orthorhombic NiLuC$_2$ (No. 38) was studied in DFT (r2SCAN) (remark: doubtful: it includes the strain energy of another functional's geometry), where its formation enthalpy equals -0.5 eV atom⁻¹.
tetragonal Fe$_2$ScLiO$_4$ (No. 123) was studied in PET-OMat-S (machine-learned potential), where its V/N equals 11 Å3/atom.
Within Stillinger-Weber (force field), trigonal Zn$_6$S$_3$SeTe$_2$ (No. 156) (+1.6% isotropic strain within the (0001) plane) is found to have a V/N of 24 Å3/atom.
rhombohedral GaScO$_3$ (No. 161) (uniaxial [0001] strain of -2%) was studied in DFT-PBEsol, where its lattice constant a equals 5.198 angstrom, its lattice parameter c equals 13.46 angstrom, its crystal density equals 5.144 g/cm3, its average nearest-neighbor distance equals 1.959 angstrom, its shortest Ga nearest-neighbour distance equals 1.934 angstrom and its maximum first-shell Ga–neighbour separation r$_{max}$ equals 2.091 angstrom.
Within DFT-PBEsol, CoNiGeSi (Pmm2) (+2.4% uniaxial strain along [001]) is found to have a lattice constant a of 2.940 angstrom, a b-axis length of 3.331 angstrom, a lattice parameter c of 4.868 angstrom, a crystal density of 7.605 g/cm3, an average nearest-neighbor distance of 2.372 angstrom and a shortest Co nearest-neighbour distance of 2.377 angstrom.
Within DFT (r2SCAN), Heusler Ni2MnSn (Fm-3m) is found to have a density of electronic states g(E) within roughly 0.2 eV on either side of the Fermi level of 0.531 states/eV per atom, a mean carrier speed at the Fermi energy of 5.578 10⁵ m/s, a spin polarization P close to the Fermi level of -24.81 % and a maximum site-projected spin moment of 3.806 Bohr magnetons.
Within PBE+D3(BJ), MoSSe (Cm) (-2.4% biaxial strain in the (100) plane) is found to have a lattice constant a of 25.66 angstrom, a b-axis length of 3.135 angstrom, a lattice parameter c of 5.425 angstrom, a crystal density of 6.436 g/cm3, an average nearest-neighbor distance of 2.427 angstrom and a shortest Mo nearest-neighbour distance of 2.379 angstrom.
orthorhombic Zr$_3$HfO$_8$ (No. 65) was studied in GLLB-SC, where its calculated energy gap equals 6.7 eV.
Within DFT-PBE, tetragonal TlNa (No. 123) (Pm$\bar{3}$m site ordering) is found to have a V/N of 28 Å3/atom. Experiment gives TlNa (Fd-3m) a volume of 26.19 Å³/atom (diffraction).
rhombohedral AlScGa$_2$O$_6$ (No. 148) was studied in DFT-PBEsol, where its lowest zone-center optical phonon frequency (negative if imaginary) equals 138.6 1/cm, its relative permittivity ε$_r$ (electronic contribution, averaged over directions) equals 4.105, its zero-frequency electronic refractive index (directional average) equals 2.026 and its double refraction (n$_e$ − n$_o$) equals -0.195.
Within DFT-PBEsol, orthorhombic TaCuS$_3$ (No. 62) (+1.2% isotropic strain within the (001) plane) is found to have a m$_e$* of 0.92 m₀.
Ga3As2Sb (Cm) (+1.6% uniaxial strain along [001]) was studied in DFT-PBEsol, where its calculated energy gap equals 0.0 eV.
Within DFT-PBE, tetragonal Ti$_2$YLuO$_6$ (No. 123) is found to have a V/N of 12 Å3/atom.
Within DFT-PBEsol, RuCo5 (Amm2) (-1.5% biaxial strain in the (100) plane) is found to have a lattice constant a of 4.028 angstrom, a b-axis length of 2.471 angstrom, a lattice parameter c of 12.77 angstrom, a crystal density of 10.34 g/cm3, an average nearest-neighbor distance of 2.419 angstrom and a shortest Co nearest-neighbour distance of 2.379 angstrom.
A two-dimensional crystal of Mo$_2$SSe$_3$ (biaxial strain ε$_∥$ = -1.6%) was studied in HSE06@PBE (remark: doubtful), where its conduction band minimum below the vacuum level equals 3.6 eV.
Within PBEsol+D3(BJ), Li4GeCO6 (C2) (at 16 GPa) is found to have a calculated energy gap of 4.4 eV.
C49 TiSi$_2$ (No. 63) (+0.75% isotropic strain within the (001) plane) was studied in DFT-PBE (remark: doubtful: the average over energy may be far from the value at the Fermi level itself, and can even change the other way), where its density of electronic states g(E) within roughly 0.2 eV on either side of the Fermi level equals 0.266 states/eV per atom.
Within DFT-PBE, trigonal Mo$_2$Nb$_3$HfC$_3$ (No. 156) is found to have a density of electronic states g(E) within roughly 0.2 eV on either side of the Fermi level of 0.507 states/eV per atom.
rutile ZnF$_2$ (No. 136) (uniaxial [001] strain of +1.5%) was studied in PBE+D3 (remark: doubtful), where its hole effective mass m$_h$* harmonically averaged over directions equals 3.309 m₀.
Within PW91, Ga6NP5 (C222) is found to have a m$_e$* of 0.10 m₀.
rhombohedral Au$_2$I$_3$ (No. 167) (under 8 GPa) was studied in DFT-PBE, where its V/N equals 27 Å3/atom.
Mg5ZnTe6 (P31m) was studied in DFT-PBE, where its hole effective mass m$_h$* harmonically averaged over directions equals 0.411 m₀.
trigonal Al$_3$PAsSb (No. 156) (under 4 GPa) was studied in DFT-PBE, where its relative change in volume ΔV/V$_0$ equals -5.457 %.
Within DFT-PBE, TiNbO4 (P-4m2) is found to have a V/N of 11 Å3/atom.